DFT results

compound, symmetry, case, functional, remark, result, experiment
YNiHgGe2, I-4m2, -, HSE06 hybrid DFT, -, volume per atom 18.5 Å³/atom, -
Cu1 In1 O3 Se1 Sr2, "P4/nmm, tetragonal", fixed Sr2CuInO3S cell, MACE-MPA-0 (machine-learned potential), without LO-TO splitting, maximum zone-center phonon frequency (no LO-TO splitting) 615 cm^-1, -
Al1 As3 Ga4 N2, "C2, monoclinic", external pressure of 16 GPa, HSE06 hybrid DFT, -, theoretical Eg^dir 1.594 eV, -
InAl2P3, I-4m2, +3% uniaxial strain along [001], DFT-LDA, -, theoretical Eg^dir 1.658 eV, -
S2 Se4 Sn2 Te1, "C2, monoclinic", -, AFQMC, -, E_coh per atom 3.088 eV per atom, -
Pb5C4Ge, I-4, -, GGA-PBEsol, -, "elastic stiffness constant C33 119.9 GPa; elastic stiffness constant C44 61.17 GPa; ν (Hill average) 0.253; longitudinal wave speed cL in a polycrystal 3.861 km s⁻¹; speed of sound (shear waves, polycrystal) 2.220 km s⁻¹; θD^el 268.0 K", -
molybdenum mononitride, "P63/mmc, hexagonal", +0.5% [0001] uniaxial strain, r2SCAN meta-GGA, -, density of states N(E) averaged over approximately EF ± 0.2 eV 0.353 states/eV per atom; elastic strain energy 0.494 meV/atom; σ_uniaxial (tensile > 0) 3.186 GPa, -
LiMgBO3, P-1, on the lattice of LiCdBO3, HSE06 hybrid DFT, -, theoretical Eg^dir 6.041 eV, -
ZrAgAl, P-6m2, "+1.5% uniaxial strain along [0001], other dimensions held", GGA-PBEsol, -, min. optical phonon freq. at Γ (imag. as negative) 105.6 cm^-1, -
selenium(IV) oxide, "Pmc21, orthorhombic", +3% [010] uniaxial strain, rVV10, doubtful: it relaxed to a cell whose proportions differ from the given one's by over 8%, min. optical phonon freq. at Γ (imag. as negative) 28.92 cm^-1, -
Ba2CaWO6, Fm-3m, -, PET-OMat-S (machine-learned potential), without LO-TO splitting, maximum zone-center phonon frequency (no LO-TO splitting) 800 cm^-1, "highest zone-centre phonon = 838 cm⁻¹ (powder, Raman)"
In1 Sb1 Se1 Te2, "C2/m, monoclinic", -, PET-MAD-S 1.6+D3(BJ) (machine-learned potential), -, K0 32 GPa, -
barium nickelate, "P63mc, hexagonal", "+2.4% strain along [1-100], no Poisson relaxation", GGA-PBEsol, "doubtful: the cells may differ in a second way, such as a distortion that only some of them made, so their differences needn't come from the stated change", min. optical phonon freq. at Γ (imag. as negative) -36.01 cm^-1; average high-frequency dielectric constant 6.213, -
Sb1 Sr1, "P63/mmc, hexagonal", fixed CaSb cell, GGA-PBEsol, doubtful, density of states N(E) averaged over approximately EF ± 0.2 eV 0.381 states/eV per atom; avg. Fermi velocity vF 5.705 10⁵ m/s, -
Al1 In3 N3 Sb1, "Cm, monoclinic", -, r2SCAN meta-GGA, without LO-TO splitting, maximum zone-center phonon frequency (no LO-TO splitting) 630 cm^-1, -
ZnAl4As4S, R3m, +2.4% biaxial strain in the (0001) plane, HISS, -, theoretical Eg^dir 2.605 eV, -
Al1 N3 Sc2, "P-3m1, trigonal", -, r2SCAN0, -, theoretical band gap Eg 2.42 eV, -
B2 Ba1 O6 Sc1, "R-3, rhombohedral", -, r2SCAN meta-GGA, -, min. optical phonon freq. at Γ (imag. as negative) 23.48 cm^-1, -
calcium metavanadate, "C2/m, monoclinic", (001) plane strained biaxially by -4.5%, GGA-PBEsol, doubtful: two programs disagree under PBEsol, elastic strain energy 13.71 meV/atom; mean in-plane stress (negative in compression) -3.185 GPa, -
La3 O7 Ta1, "C2221, orthorhombic", -, PBEsol0, -, volume per atom 14.8 Å³/atom, -
C4 Hf1 Si1 Zr2, "P3m1, trigonal", (11-20) plane strained biaxially by +1.5%, r2SCAN meta-GGA, doubtful, static relative permittivity 19.2, -
ordered Cd0.25Zn0.75Se0.75Te0.25, "Cm, monoclinic", -, r2SCAN meta-GGA, -, direction-averaged hole mass mh (harmonic mean) 0.320 mₑ; highest Γ-point phonon frequency of the simulation cell 200.2 cm^-1, -
Al1 Hf1 Ir1 Mg1, "F-43m, cubic", -, GGA-PBEsol, -, volume per atom 16.5 Å³/atom, -
S4 Sn1 Ti1, "P2221, orthorhombic", -, r2SCAN meta-GGA, doubtful, me* 0.88 mₑ, -